Calculations on SrCoSO in No. 63 with PBE (remark: not the ground state; doubtful) yield a spin polarisation near the Fermi level of -61.23 %. With PBEsol, we obtain for Pb2BiAsO6 in No. 123 a density of 9.258 g/cm³, a mean distance to the nearest neighbour of 2.170 Å, a lattice constant a of 4.160 Å and a lattice constant c of 8.234 Å. With LDA, we obtain for La2RuTiO6 in No. 225 (under 10 GPa) (remark: doubtful: the gap is so narrow that the bands may be crossed or inverted) a calculated smallest direct gap of 1.016 eV. With PBE+D3(BJ), we obtain for 1T-TiTe2 in P-3m1 a lowest optical phonon at the zone centre (negative if imaginary) of 101.9 cm⁻¹. Calculations on ordered AlAs0.5P0.5 in No. 156 (ordering with P3m1 symmetry, 33% of pairs unlike) with PET-OMat-S (machine-learned potential) yield a formation energy of -0.55 eV per atom. Calculations on ordered W0.25Mo0.75S2 in No. 187 ((0001) in-plane biaxial strain of +1%, no out-of-plane cell relaxation) with PBE+D3(BJ) yield a mean distance to the nearest neighbour of 2.408 Å, a shortest distance from W to its first shell of neighbours of 2.413 Å and a longest distance from W to its first shell of neighbours of 2.413 Å. With PBE, we obtain for Y2BiSbO7 in No. 74 (+5.4% shear, axes [001] and [010]) an energy relative to the unstrained cell of 11.32 meV/atom and a shear stress of 4.714 GPa. Calculations on ordered AlP0.25As0.5Sb0.25 in No. 6 with LDA yield a hole mass (harmonic mean over directions) of 0.359 m_e. Calculations on Pb3ZrSn2O9 in Cm with r2SCAN (remark: doubtful) yield a hole mass (harmonic mean over directions) of 0.987 m_e. Calculations on a free-standing 2D crystal of SnSeTe with r2SCAN yield a density of states within about 0.2 eV of the Fermi level of 0.291 states/eV per atom. With PET-MAD-S 1.6 (machine-learned potential), we obtain for rock salt PbTe (uniaxial strain ∥ [001]: +0.5%) a volume of 35.3 Å³ per atom. In the lab, unstrained PbTe (Fm-3m) shows a volume of 33.90 Å³/atom (diffraction). With vdW-DF-C09, we obtain for FeCoB2 in No. 11 a magnetic moment of 0.00 μB per atom.